First-principles data

cubic Sc2O3 (Ia-3) was studied in r2SCAN+rVV10, where its atomic volume equals 11.8 Å3/atom. As measured, it has a volume of 11.89 Å³/atom (296 K, diffraction).
monoclinic La4Mg3Co2 (10-2) (P2/m, No. 10) was studied in DFT (r2SCAN), where its E_surf equals 0.77 J m-2.
tetragonal SrZnAsF (P4/nmm, No. 129) was studied in hybrid DFT (HSE06), where its lattice thermal conductivity along the most conductive direction at 300 K from the Boltzmann transport equation with HSE06 equals 4.47 W m-1 K-1.
The (01-11) facet of trigonal LuYO2(O2) (P3m1, No. 156) was studied in r2SCAN+rVV10, where its E_surf equals 0.52 J m-2.
Within DFT (r2SCAN), tetragonal Y5Sc4Ga4 (I4/m, No. 87) is found to have a bulk elastic modulus of 59 GPa.
monoclinic YPt8As2 (C2/m, No. 12) was studied in DFT (r2SCAN), where its density equals 15.88 g/cc, its E_compound − E_competing phases equals 45 meV/atom, its crystal binding energy relative to isolated atoms equals 5.55 eV/atom and its density of states at the Fermi level equals 0.48 per eV per atom.
Within Meep, on PBEsol, half-Heusler MgPdSb (gap: HSE06, wavelength: 365, period: 100, width: 30, height: 150) is found to have a 365 nm extinction ratio as a wire-grid polarizer of 35.3 dB and a WGP transmission T (λ = 365 nm) of 65 %.
orthorhombic Ca2SiSe4 (Pnma, No. 62) was studied in hybrid DFT (HSE06), where its atomic volume equals 28.7 Å3/atom.